## yttrium monoaluminate (R3̄c)
GGA-PBEsol results
calculated energy band gap: 5.04 eV

## 1T-platinum(IV) selenide (P3̄m1), Cl_Se, 1 in 18
PBE+D3(BJ) results
a-axis length: 3.766 angstrom
cell length c: 4.864 angstrom
⟨dNN⟩ (dopant site, 3-fold coordination): 2.593 angstrom
change in average atomic volume: 0.534 %

## TiGeSb, film, in (100) orientation,, about 7 Å thick, with Sn for the outermost Sb
WC results
density of electronic states g(E) within roughly 0.2 eV on either side of the Fermi level: 0.887 states/eV per atom

## MoFe₂B₄, film, in (001) orientation,, about 12 Å thick, with Co for the outermost Fe
GGA-PBEsol results
work function φ: 5.18 eV

## Pt₅S₄Se₆ (P1), neutral Va_Pt (site 1 of 5), 30-atom cell, from the pure elements
optB88-vdW results
remark: doubtful: it includes the strain energy of another functional's geometry
E_f: 2.56 eV

## aluminium nitride (F4̄3m), Cd_Al, 1 in 27
revPBE+D3 results
remark: doubtful: it includes the strain energy of another functional's geometry
substitution energy: 5.77 eV

## pentatantalum trisilicide (Fmmm)
GGA-PBE results
density of electronic states g(E) within roughly 0.4 eV on either side of the Fermi level: 0.366 states/eV per atom

## diniobium pentoxide (P2₁/m)
PBE+D3(BJ) results
average volume per atom: 12.9 Å3/atom
observed: Nb2O5 (C2/c): volume 11.91 Å³/atom (diffraction)